Calculated properties

formula; space group; functional; volume [Å3/atom]; measured
In3AsSb2; Imm2; GGA-PBE; 33.7; -
ZrC; P-6m2; r²SCAN+rVV10; 13.5; ZrC (Fm-3m): volume 12.98 Å³/atom (298 K, diffraction)